Simulation summary

With DFT (PBEsol), we obtain for marcasite-type OsP2 in Pnnm (+2% uniaxial strain along [100]) (remark: doubtful) a static dielectric constant κ of 30.6.

Calculations on Sr2ZrSnO6 in I4/m (+1.6% uniaxial strain along [001]) with DFT (PBEsol) yield a static dielectric constant κ of 25.9.

In the lab, unstrained FeS2 (Pa-3) shows a static permittivity of 24.11. Calculations on marcasite FeS2 (+1.5% biaxial strain parallel to (001)) with DFT (PBE) (remark: doubtful) yield a static dielectric constant κ of 27.6.

With DFT (PBEsol), we obtain for spinel Y2CdS4 in Fd-3m (-0.5% biaxial strain in the (001) plane) (remark: doubtful) a static dielectric constant κ of 14.3.

Calculations on AlGaInN3 in P3m1 (-0.75% biaxial strain parallel to (11-20)) with DFT (PBE) yield a static dielectric constant κ of 41.8.

Calculations on MoSSe in P-3m1 (+3.6% biaxial (0001) strain at constant perpendicular cell length) with PBE+D3(BJ) (remark: doubtful) yield a static dielectric constant κ of 14.3.

With r²SCAN+D4, we obtain for Be2MgN2 in P-3m1 a static dielectric constant κ of 11.4.

As measured, unstrained Cl2Sr (Fm-3m) has a static permittivity of 9.2 (at 3.75 MHz). Calculations on fluorite-type Cl2Sr in Fm-3m (+2% biaxial (001) strain at constant perpendicular cell length) with DFT (PBEsol) yield a static dielectric constant κ of 8.7.

In experiments on unstrained MgS (rock salt, Fm-3m), the static permittivity is 11. Calculations on rocksalt MgS (+2.25% biaxial (111) strain at constant perpendicular cell length) with DFT (PBEsol) yield a static dielectric constant κ of 17.4.

Calculations on S2W in P6_3/mmc (-2.4% biaxial strain parallel to (0001)) with PBE+D3(BJ) yield a static dielectric constant κ of 11.6.

With DFT (PBEsol), we obtain for SSeZn2 in Pmn2_1 (+0.8% biaxial strain parallel to (010)) a static dielectric constant κ of 9.6.

With DFT (PBE), we obtain for TiGeO4 in Pnc2 a static dielectric constant κ of 28.2.

Calculations on K2GeF6 in P-3m1 (+1.5% uniaxial strain along [0001], other dimensions held) with DFT (PBEsol) yield a static dielectric constant κ of 8.2.

With DFT (PBEsol), we obtain for layered α-AlLiO2 (+2.4% biaxial strain parallel to (0001)) a static dielectric constant κ of 13.0.

Calculations on BBrN2Sr2 in R-3m (-3% biaxial strain parallel to (0001)) with DFT (PBEsol) yield a static dielectric constant κ of 7.5.

With DFT-LDA, we obtain for AlGaP2 in P-4m2 a static dielectric constant κ of 11.5.